Simulation summary

Os₄GeSi₃ (R3), (112̄0) in-plane biaxial strain of -3%; PBEsol; V/N: 13 Å3/atom
2H β-GaSe, (0001) in-plane biaxial strain of +2%; LDA; V/N: 24 Å3/atom; vs experiment: unstrained GaSe (P63/mmc): volume = 24.24 Å³/atom (diffraction)
IrWO₅ (Amm2), (001) in-plane biaxial strain of +1.6%; rSCAN; V/N: 13 Å3/atom
thortveitite-type In₂Ge₂O₇ (C2/m), (010) in-plane biaxial strain of +3.6%; PET-MAD-S 1.6 (machine-learned potential); V/N: 13 Å3/atom; vs experiment: unstrained In2Ge2O7 (C2/m): volume = 12.54 Å³/atom (diffraction)